Task: estimate the HISS result for RhZnCu4 (F-43m, no. 216).
Answer: electronic density of states near the Fermi level (within about 0.2 eV) 0.337 states/eV per atom

Q: What does HISS give for Ba3Sr3As4P2 (P-62m, no. 189)?
A: The calculated electronic band gap is 1.22 eV.

Task: estimate the HSE06 result for TaV2Ru3Co3Pt3 (P-1).
Answer: electronic density of states near the Fermi level (within about 0.4 eV) 0.354 states/eV per atom and enthalpy of mixing ΔH_mix from the Pmmm end members VRuCoPt and TaRuCoPt 13.29 meV atom⁻¹

Task: estimate the M06-HF result for YZnAsO (P4/nmm).
Answer: calculated minimum direct band gap 6.222 eV
Measurements on YZnAsO (P4/nmm) find a band gap of 1.9 eV (optical).

Task: estimate the HSE06 result for MgNb2Ir3 (P4/mmm, no. 123).
Answer: calculated electronic band gap 0.00 eV

Q: What does r2SCAN give for RuCuAl4 (R-3m)?
A: The ρ_ab (phonon-limited, 300 K) is 14.87 micro-ohm cm, the phonon-limited resistivity along the c axis at 300 K is 40.06 micro-ohm cm, the total EPC strength λ is 0.535 and the 300 K electron mean free path is 7.390 nm.

Task: estimate the HSE06 result for InB3N4 (P-4m2) (remark: doubtful).
Answer: conduction-band effective mass 0.75 m_e

Task: estimate the evGW@r2SCAN result for KBa2SbO5 (Immm, no. 71) (constrained to the KBa2BiO5 lattice).
Answer: calculated electronic band gap 4.46 eV